First-principles data

LiSi2O3N (space group Pc) / r2SCAN / magnetic moment: 0.0 μB per atom
La3TiO6 (space group Cmc21) / PBEsol+DMFT at 600 K, paramagnetic / largest instantaneous local moment along one axis by DMFT: 1.36 μB / paramagnet's largest lasting local moment along one axis by DMFT: 0.93 μB / gap of the paramagnet by DMFT: 1.1 eV
VMo2Cr (space group F-43m) / r2SCAN / computed band gap: 0.0 eV
Y8Si (space group C2/m) / r2SCAN / formation energy: -0.2 eV per atom
TlBiTe2 (space group R-3m), carriers: electrons / HSE06 with spin-orbit coupling where it matters, over all directions / electron effective mass: 0.15 electron masses
FeBi (space group P4/nmm) / r2SCAN+rVV10 / formation energy: 0.3 eV per atom
Mn2Ni3Ga (space group Cmmm) / r2SCAN / formation energy: -0.3 eV per atom
MnGe (space group P63/mmc) / r2SCAN / largest atomic moment: 3.32 μB / magnetisation: 1.10 T / size of the spin polarisation at Fermi level: 25 %; vs experimental value: MnGe (B20 cubic, P213): ordered moment 1.83 μB (for Mn, 10 K, neutron powder diffraction); MnGe (B20, P213): saturation moment per atom 0.95 μB (in a saturating field, 5 K, approximate; field-induced technical saturation above about 13 T, helimagnet, magnetization curves)
tetragonal PtO / r2SCAN / bulk modulus: 211 GPa
SrSc3As3 (space group C2/m) / r2SCAN / volume: 24 Å³ per atom
ScSbS3 (space group Pnma) / r2SCAN+rVV10 / density: 3.80 g/cm³ / energy above competing phases: 1 meV/atom / cohesive energy: 4.51 eV/atom
Ti6Mn9Ga2Si (space group C2221) / r2SCAN / formation energy: -0.3 eV per atom
Pt2TiGe (space group Pmm2) / r2SCAN / density: 12.80 g/cm³ / energy above competing phases: 100 meV/atom / cohesive energy: 5.75 eV/atom / states at Fermi level: 0.48 per eV per atom
rutile CrO2 / r2SCAN / magnetic moment: 0.7 μB per atom; vs experimental value: saturation moment per atom 0.67 μB (approximate)
K4BN2Cl (space group P63/mmc) / r2SCAN / magnetic moment: 0.0 μB per atom
AgMoPO4F2 (space group P-1) / r2SCAN+U / formation energy: -2.1 eV per atom
Co3TaO6 (space group R3) / r2SCAN+U / volume: 10 Å³ per atom
AgTaSb2Te6 (space group P-1) / r2SCAN+rVV10 / formation energy: -0.2 eV per atom
Mg6CrO7 (space group C2/m) / r2SCAN / density: 3.87 g/cm³ / energy above competing phases: 51 meV/atom / cohesive energy: 5.20 eV/atom
AlPO4 (space group Pm) / DD-RSH-CAM / computed excess of the least direct gap over the band gap by DD-RSH-CAM: 0.00 eV
YMnTe3 (space group Cmcm) / r2SCAN+rVV10 / largest atomic moment: 4.10 μB / magnetisation: 0.34 T / size of the spin polarisation at Fermi level: 86 % / lead of parallel spins over the best other order: 52 meV per magnetic atom
BaPd3Si5 (space group P21/m) / r2SCAN / volume: 19 Å³ per atom
Fe4CoSiB2 (space group I4/mcm) / r2SCAN / density: 7.11 g/cm³ / energy above competing phases: 82 meV/atom / cohesive energy: 5.28 eV/atom / states at Fermi level: 0.73 per eV per atom
Mn3MoN4 (space group Pmn21) / r2SCAN / largest atomic moment: 3.68 μB / magnetisation: 0.00 T / lead of parallel spins over the best other order: -284 meV per magnetic atom